Hf₅Ti₃Ta₆ (space group Pm, no. 6), fixed Hf₅Ti₃Mo₆ cell by PBEsol → density of states within about 0.4 eV of the Fermi level 1.300 states/eV per atom
BP (space group P6₃/mmc, no. 194), (0001) biaxial strain, ε = -0.75% by GFN1-xTB (tight binding) → volume 16.7 Å³ per atom [experimental value: unstrained BP (F-43m): volume 11.77 Å³/atom (diffraction)]
Ga5N3As2 (space group Cm) by SOGGA → density of states within about 0.2 eV of the Fermi level 0.060 states/eV per atom
MnAu4CuGa2 (space group P4/mmm) by PET-OMat-S (machine-learned potential) (remark: not the ground state) → formation energy -0.12 eV per atom
RbBaCl₃ (space group R3̄, no. 148) by PET-OMat-S (machine-learned potential) (remark: without LO-TO splitting) → highest zone-center phonon frequency 173 cm⁻¹
Mg₅NiIn (space group P4/mmm, no. 123) by PBEsol → bulk modulus 51 GPa
NpNi₂Pb₂ (space group I4/mmm, no. 139) by PBEsol → volume 20.6 Å³ per atom
C₁₄H₁₄N₄S₆ (space group P1̄, no. 2) by HSE06+D3(BJ) → volume 11.5 Å³ per atom
rhombohedral Se (space group R3̄, no. 148), under 1.5 GPa pressure by PBEsol+D3+SOC (remark: doubtful) → hole mass (harmonic mean over directions) 1.556 m_e [experimental value: Se (trigonal, P3121) at ambient pressure: hole mass 1.4 m_e (density-of-states)]
GeSn6C (space group Amm2) by LDA → formation energy 0.43 eV per atom
SrSc₂S₃O (space group Cmc2₁, no. 36) by PBEsol → volume 18.9 Å³ per atom
Fe₆SnSi (space group P4/mmm, no. 123) by v2-sregTM → net magnetic moment 1.50 μB per atom
CaAuCd₃ (space group I4mm, no. 107) by vdW-DF3-opt2 → volume 23.7 Å³ per atom
SrHfGe₂O₆ (space group F4̄3m, no. 216) by PBEsol (remark: doubtful) → mean electron effective mass 0.37 electron masses
SiO₂ (space group Ia3̄d, no. 230), (111) biaxial strain, ε = -1.5% by PBEsol → lattice constant a 13.49 Å, density 1.950 g/cm³, mean distance to the nearest neighbour 1.614 Å, shortest distance from O to its first shell of neighbours 1.611 Å, longest distance from O to its first shell of neighbours 1.622 Å, strain normal to the (111) plane 1.158 % [experimental value: unstrained SiO2 (hexagonal): density 2650 kg/m³, or 2.65 g/cm³ (298 K)]
CdPbHg4Se2Te4 (space group C2) by LDA (remark: doubtful: it includes the strain energy of another functional's geometry) → formation energy -0.11 eV per atom